Simulation summary

Formula & Symmetry & Method & Result & measured \\
\hline
Bi3S4Cl & R3m, rhombohedral & r2SCAN & high-frequency dielectric constant 8.64; lowest optical phonon frequency at Γ 13 cm^-1; highest phonon frequency at Γ with the non-analytical term correction 267 cm^-1; average polar-mode frequency ⟨ω⟩ 83 cm^-1 & - \\
KNa4(CN2)2(N3) & C2/m & r2SCAN & high-frequency dielectric constant 2.70; lowest optical phonon frequency 96 cm^-1; highest phonon frequency at Γ with the non-analytical term correction 2202 cm^-1; dielectric factor 1/ε∞ − 1/ε0 in the Fröhlich coupling 0.213 & - \\
La2Ti2O7 & P2_1, monoclinic & r2SCAN & high-frequency dielectric constant 5.17; lowest optical phonon frequency at Γ 37 cm^-1; highest phonon frequency at Γ with the non-analytical term correction 823 cm^-1; average polar-mode frequency ⟨ω⟩ 80 cm^-1 & - \\
GeNb2O5S & Cc & r²SCANh & high-frequency dielectric constant 6.48; lowest optical phonon frequency at Γ 75 cm^-1; highest phonon frequency at Γ with the non-analytical term correction 934 cm^-1 & - \\
La2O2Te & P-3m1, trigonal & r2SCAN & high-frequency dielectric constant 5.88; lowest optical phonon frequency at Γ 99 cm^-1; highest phonon frequency at Γ with the non-analytical term correction 529 cm^-1 & - \\
LiInTe2 & P-4m2, tetragonal & r2SCAN & high-frequency dielectric constant 6.63 & - \\
rutile (TiO2) & - & r²SCAN+U & high-frequency dielectric constant 6.65; lowest optical phonon frequency 109 cm^-1; highest phonon frequency at Γ with the non-analytical term correction 811 cm^-1; highest principal index of refraction 2.72; largest principal Born effective charge of Ti 7.25 e & electronic permittivity 7.33 (rutile, low temperature) \\
Ba3Hf2O7 & I4/mmm, tetragonal & r2SCAN & high-frequency dielectric constant 4.16; lowest optical phonon frequency at Γ 64 cm^-1; highest phonon frequency at Γ with the non-analytical term correction 685 cm^-1; average polar-mode frequency ⟨ω⟩ 149 cm^-1 & - \\
CaZn2Si4As6 & P3, trigonal & r2SCAN & high-frequency dielectric constant 11.41; lowest optical phonon frequency at Γ 20 cm^-1; highest phonon frequency at Γ with the non-analytical term correction 513 cm^-1; average polar-mode frequency ⟨ω⟩ 29 cm^-1 & - \\
Li5Nb5WO18 & P3, trigonal & r²SCANh & high-frequency dielectric constant 4.84; lowest optical phonon frequency at Γ 75 cm^-1; highest phonon frequency at Γ with the non-analytical term correction 980 cm^-1 & - \\
MnSi3P5 & P1, triclinic & r2SCAN & high-frequency dielectric constant 17.85; lowest optical phonon frequency 213 cm^-1; highest phonon frequency at Γ with the non-analytical term correction 505 cm^-1; highest principal index of refraction 4.50; average Born effective charge of Mn -8.16 e & - \\
wurtzite CuCl & - & r2SCAN & high-frequency dielectric constant 4.46; lowest optical phonon frequency at Γ 33 cm^-1; highest phonon frequency at Γ with the non-analytical term correction 265 cm^-1; average polar-mode frequency ⟨ω⟩ 158 cm^-1 & CuCl (F-43m): electronic permittivity 3.61 \\
RbLuF4 & Pmma, orthorhombic & r2SCAN & high-frequency dielectric constant 2.09; lowest optical phonon frequency at Γ -32 cm^-1; highest phonon frequency at Γ with the non-analytical term correction 531 cm^-1 & - \\
La2MgO4 & Cmce, orthorhombic & r2SCAN & high-frequency dielectric constant 4.45; lowest optical phonon frequency at Γ 62 cm^-1; highest phonon frequency at Γ with the non-analytical term correction 704 cm^-1; average polar-mode frequency ⟨ω⟩ 131 cm^-1 & - \\
CaCrP2O7 & P2_1/c, monoclinic & PBEsol+U & high-frequency dielectric constant 3.07; lowest optical phonon frequency 71 cm^-1; highest phonon frequency at Γ with the non-analytical term correction 1176 cm^-1; dielectric factor 1/ε∞ − 1/ε0 in the Fröhlich coupling 0.202 & - \\
PtS2 & R-3m & HSE06+D3 & high-frequency dielectric constant 10.82; lowest optical phonon frequency at Γ 328 cm^-1; highest phonon frequency at Γ with the non-analytical term correction 365 cm^-1 & - \\
La8(N3)N4F11 & C2/m, monoclinic & r²SCANh & high-frequency dielectric constant 3.48 & - \\
CsLuGeO4 & Pna2_1, orthorhombic & r²SCANh & high-frequency dielectric constant 2.65; lowest optical phonon frequency at Γ -59 cm^-1; highest phonon frequency at Γ with the non-analytical term correction 933 cm^-1 & - \\
W3O6(BO3)2 & P-3, trigonal & r2SCAN & high-frequency dielectric constant 4.92; lowest optical phonon frequency at Γ -114 cm^-1; highest phonon frequency at Γ with the non-analytical term correction 1319 cm^-1; largest principal Born effective charge of W 11.07 e; highest principal index of refraction 2.38 & - \\
SrSi(BO3)2 & R-3, rhombohedral & r2SCAN & high-frequency dielectric constant 2.92; lowest optical phonon frequency at Γ 140 cm^-1; highest phonon frequency at Γ with the non-analytical term correction 1432 cm^-1 & - \\
Zn2SiO4 & Pbca, orthorhombic & HSE06 & high-frequency dielectric constant 3.02; lowest optical phonon frequency at Γ 63 cm^-1; highest phonon frequency at Γ with the non-analytical term correction 1011 cm^-1 & - \\
KN3H & P1 & HSE06 & high-frequency dielectric constant 2.12; lowest optical phonon frequency at Γ 39 cm^-1; highest phonon frequency at Γ with the non-analytical term correction 3597 cm^-1 & - \\
CuB3P2S2 & P-4m2 & HSE06 & high-frequency dielectric constant 7.58; lowest optical phonon frequency at Γ 106 cm^-1; highest phonon frequency at Γ with the non-analytical term correction 824 cm^-1 & - \\
Ge4Si5O18 & C2 & r2SCAN & high-frequency dielectric constant 2.62; lowest optical phonon frequency at Γ 46 cm^-1; highest phonon frequency at Γ with the non-analytical term correction 1233 cm^-1 & - \\
Lu2Zr3O9 & P-1, triclinic & r2SCAN & high-frequency dielectric constant 4.57; lowest optical phonon frequency at Γ 24 cm^-1; highest phonon frequency at Γ with the non-analytical term correction 841 cm^-1; average polar-mode frequency ⟨ω⟩ 29 cm^-1 & - \\
Ga3AlN4 & Cm, monoclinic & r2SCAN & high-frequency dielectric constant 5.07; lowest optical phonon frequency at Γ 152 cm^-1; highest phonon frequency at Γ with the non-analytical term correction 796 cm^-1; average polar-mode frequency ⟨ω⟩ 564 cm^-1 & - \\
BaSr3Mn4O12 & R-3m, rhombohedral & HSE06, on the structure from r²SCAN+U & high-frequency dielectric constant 7.59 & - \\
LiCr(TeO3)2 & P3 & HSE06, on the structure from r²SCAN+U & high-frequency dielectric constant 3.90 & - \\
LaY2Ta3O12 & C2/c, monoclinic & r2SCAN & high-frequency dielectric constant 4.30; lowest optical phonon frequency at Γ 48 cm^-1; highest phonon frequency at Γ with the non-analytical term correction 832 cm^-1; frequency of the softest polar mode 53 cm^-1; static birefringence Δn(0) 2.26 & - \\
Pb2Te3 & C2/c, monoclinic & r2SCAN & high-frequency dielectric constant 19.11 & - \\
BaSrZn2O4 & Amm2 & r2SCAN & high-frequency dielectric constant 4.01; lowest optical phonon frequency at Γ 37 cm^-1; highest phonon frequency at Γ with the non-analytical term correction 669 cm^-1; average polar-mode frequency ⟨ω⟩ 45 cm^-1 & - \\
Zr3TiNb4O12N4 & P1 & HSE06 & high-frequency dielectric constant 6.50; lowest optical phonon frequency at Γ 101 cm^-1; highest phonon frequency at Γ with the non-analytical term correction 849 cm^-1 & - \\